We ran rev-vdW-DF2 on C34H42N6NiS4 in #2 (P = 1.5 GPa) (remark: doubtful: the cell isn't fully relaxed) and found that its atomic volume is 9 A^3/atom. Measurements on C34H42N6NiS4 (P-1) at ambient pressure find a volume of 10.96 Å³/atom (296 K, diffraction).
When Y4PdAu2Zn in #166 (uniaxially strained by -1% along [11-20]) is calculated with DFT-PBEsol, the atomic volume is 22 A^3/atom.
We ran MACE-MPA-0 (machine-learned potential) on tungsten phosphide (WP) in #225 and found that its atomic volume is 15 A^3/atom. As measured, WP (Pnma) has a volume of 14.39 Å³/atom (diffraction).
When NiRuAl3 in I4mm is calculated with DFT-PBEsol, the atomic volume is 13 A^3/atom.